- molybdenum sulfide selenide (P-3m1), Sb$_{\mathrm{Se}}$ (site 1 of 2), 8.33% Sb: rev-vdW-DF2 (remark: doubtful: the moment doesn't fit the electron count, so bands are partly filled on this k-mesh) calculated largest gap near E$_F$ 0.392 eV, calculated E$_{LUMO}$ − E$_{HOMO}$ 0.000 eV [measured: MoSeS (P3m1): optical gap 1.68 eV (film, 1 layer, photoluminescence)]
- BaF$_2$I$_2$Sr (Imma): HSE06@PBE calculated largest gap near E$_F$ 5.229 eV, calculated E$_{LUMO}$ − E$_{HOMO}$ 5.229 eV